| Formula | Symmetry | experimental value | Functional | Atomic volume [Å^3/atom] |
|---|---|---|---|---|
| W3TaGe4Si4 | Cm, #8 | - | MACE-MPA-0 (machine-learned potential) | 14.6 |
| InAl2BP4 | Pm | - | PET-OMat-S (machine-learned potential) | 19.5 |
| hafnium cobalt copper germanide (Hf2CoCuGe2) | R3m, #160 | - | PET-OMat-S (machine-learned potential) | 17.0 |
| silver tantalum selenide (Ag3TaSe4) | P-43m, #215 | - | PET-OMat-S (machine-learned potential) | 30.9 |
| Co-Pd-Ni compound CoPd3Ni2 | C2/m, #12 | - | DFT-LDA | 12.4 |
| LuTaO4 | P2/c | volume 11.92 Å³/atom (diffraction) | SevenNet-l3i5 (machine-learned potential) | 12.6 |
| NbTiCaBaO6 | P4mm, #99 | - | DFT (PBE) | 13.0 |
| ordered Si0.25Ge0.75O2 | P3m1, #156 | - | DFT (PBE) | 20.7 |
| zinc blende ZnTe | - | volume 28.08 Å³/atom (diffraction) | bond-order (force field) | 27.4 |
| hafnium titanium sulfide (Hf2TiS6) | C2/m, #12 | - | MACE-MPA-0+D3(BJ) (machine-learned potential) | 20.7 |
| manganese nickel telluride (MnNiTe2) | R3m, #160 | - | rev-vdW-DF2 | 23.1 |
| Rb2CdI2Cl2 | I4/mmm | - | DFT (PBE) | 39.1 |
| ZrSiO4 | I-4m2, #119 | ZrSiO4 (I41/amd): volume 10.90 Å³/atom (diffraction) | DFT (PBEsol) | 23.4 |
| ordered Ge0.125Si0.875 | Cmm2, #35 | - | PET-OMat-S (machine-learned potential) | 21.9 |
| ordered Si0.25Ge0.75 | P3m1, #156 | - | PET-OMat-S (machine-learned potential) | 22.9 |
| CrFe2 | P-3m1 | - | MEAM (force field) | 11.8 |